Simulation summary

At the DFT (PBE) level, the (1 0 0) surface of La-Au-Al compound LaAuAl₃ (I4mm) (6.5 Å film) shows a vacuum work function of 3.91 eV.
At the PBE+D3(BJ) level, a neutral Si vacancy (site 2 of 2) in GeSi3O8 (Cmmm) (24-atom cell, from the pure elements) (remark: doubtful: it includes the strain energy of another functional's geometry) shows a ΔEf of 14.03 eV.
According to DFT (PBE), AlIn₂P₂As(11-20) surface (P3m1) (4.2 Å film) has an electron affinity of 3.57 eV.
According to DFT (PBEsol), the (0 1 0) surface of tantalum niobium oxide (TaNbO₅) (Cm) (3.9 Å film) has an ionization potential of 6.55 eV.
According to HSE03, the (1 1 0) surface of niobium chromium nitride (Nb₄CrN₅) (I4/mmm) (8.6 Å film) (remark: not the ground state) has a theoretical bandgap energy of 0.00 eV.
At the rev-vdW-DF2 level, a freestanding sheet of titanium chromium chloride (TiCrCl₆) (C2) (1 layer) shows a cleaving energy of 0.20 J m⁻².
At the DFT (PBEsol) level, the (1 1 0) surface of yttrium scandium indium nitride (YScInN₃) (I4mm) (4.7 Å film) shows an ionization potential of 3.61 eV.
At the hybrid DFT (HSE06) level, TiMg₂GeO₆ (R3) shows a theoretical width of the largest electronic gap close to EF of 5.080 eV and a theoretical HOMO-LUMO gap of 5.080 eV.
At the DFT (r2SCAN) level, a neutral niobium vacancy in titanium niobium boride (TiNbB₄) (P6/mmm) (24-atom cell, from the pure elements) shows a ΔEf of 3.03 eV.
Experiment gives NiSi (Pnma) a = 5.178, b = 3.331 Å (orthorhombic Pnma, Pnma setting, powder XRD, on the paper's own axes). At the DFT (r2SCAN) level, MnP-type NiSi (Pnma) (remark: doubtful: the k-mesh, or the interpolation on it, may be too coarse) shows an a of 5.102 angstrom, a b-axis length of 3.357 angstrom and a c-axis lattice parameter of 5.555 angstrom.
According to DFT (LDA), a neutral tantalum-on-tungsten antisite defect in tantalum tungsten sulfide (TaWS₄) (P-6m2) (24-atom cell) (remark: doubtful) has a mean density of states in a window of roughly ±0.4 eV centred on EF of 0.445 states/eV per atom.
According to DFT (PBEsol), a neutral germanium vacancy (site 7 of 7) in Ge₇C (P3m1) (32-atom cell) has a maximum atomic displacement in the host lattice of 0.453 angstrom.
According to DFT (PBEsol), a sheet of VCrBr3Cl3 has a magnetic moment per atom of 0.62 Bohr magnetons per atom.
According to DFT (r2SCAN), MoReS4 (Pmma) (remark: doubtful: it includes the strain energy of another functional's geometry) has a formation enthalpy of -0.68 eV per atom.
According to SevenNet-l3i5 (machine-learned potential), a neutral Ga vacancy (site 1 of 4) in InGa4AlN6 (P3m1) (36-atom cell, from the pure elements) has a ΔEf of 6.93 eV.
According to DFT (PBE), the (11-20) surface of CoAg (R-3m) (6.8 Å film) has a mean nearest-neighbour (NN) spacing of 2.505 angstrom, a film thickness (nucleus to nucleus) of 5.735 angstrom and a closest atom–atom distance of 2.266 angstrom.
According to hybrid DFT (HSE06), a freestanding sheet of NbBiS₂Se₂ (Pm) (1 layer) (remark: doubtful: the step to a band edge, which was taken from another method's bands, may not hold here) has a theoretical bandgap energy of 0.71 eV.
As measured, bulk SiO2 (P42/mnm) has an optical gap of 8.75 eV (single crystal, 290 K, optical absorption threshold). According to HSE06@PBE, SiO₂(1 0 0) surface (P2₁) (4.4 Å film) has a theoretical direct band gap of 7.409 eV.
According to DFT (r2SCAN), Pb₂GeSiO₈ (I-4) has a cell volume per atom of 11.0 Å3/atom.
In the lab, Sn (I41/amd) shows a mean surface energy of 0.673 J/m² (at melting point, in vacuum, zero creep). At the DFT (PBE) level, Sn(1 1 1) surface (Fm-3m) (5.6 Å film) shows a surface formation energy of 0.21 J m⁻².
According to DFT (PBE), ordered Mg₀.₅Zn₀.₅Se (R3m) has a formation enthalpy of -0.97 eV per atom.
According to PET-MAD-S 1.6 (machine-learned potential), cobalt aluminum oxide (CoAlO₃) (R-3) has a cell volume per atom of 8.5 Å3/atom.
At the PBE+D3(BJ) level, AlIn₂PSb₂(0 1 0) surface (Cm) (6.6 Å film) shows an ionization potential of 4.95 eV.
According to DFT (PBE), the (0 0 1) surface of scandium niobium oxide (ScNbO₄) (I4₁/a) (10.6 Å film) has an ionization potential of 7.61 eV.
According to DFT (r2SCAN), WTaGe₂Si₂(1 0 0) surface (C2/m) (8.2 Å film) has a vacuum work function of 4.43 eV.
At the SevenNet-0 (machine-learned potential) level, a neutral Al interstitial in InGaAlSb3 (Imm2) (under +2% of biaxial strain in the (100) plane ({100} on the underlying tetragonal axes), 30-atom cell, from the pure elements) shows a ΔEf of 1.36 eV.
At the DFT (LDA) level, the (0 1 0) surface of lautite (CuAsS) (Pnma) (7.5 Å film) shows a mean density of states in a window of roughly ±0.2 eV centred on EF of 0.310 states/eV per atom.
According to DFT (PBEsol), tin fluoride (SnF₂) (Fm-3m) has an orientationally averaged electronic relative permittivity εr,∞ of 3.881, a directionally averaged long-wavelength refractive index of 1.970 and a birefringence (ne − no) of 0.000.
At the DFT (PBE) level, the (11-20) surface of sodium tantalum niobium oxide (Na₂TaNbO₆) (R-3) (5.5 Å film) shows an ionization potential of 6.02 eV.
At the MACE-MPA-0 (machine-learned potential) level, the Ag-In-Sn compound Ag₉In₂Sn (P-3m1) shows a G_Hill of 17.78 GPa, a VRH Young's modulus of 49.09 GPa, a C11 of 97.36 GPa, a C12 of 56.54 GPa, a C13 of 51.46 GPa and a C33 of 102.5 GPa.
At the DFT (r2SCAN) level, Ga₄B₂P₅Sb (P3m1) shows a mean density of states in a window of roughly ±0.4 eV centred on EF of 0.090 states/eV per atom.
At the DFT (PBEsol) level, the (11-20) surface of AgInSe2 (P3m1) (4.3 Å film) shows a mean nearest-neighbour (NN) spacing of 2.518 angstrom, a film thickness (nucleus to nucleus) of 3.130 angstrom and a closest atom–atom distance of 2.506 angstrom.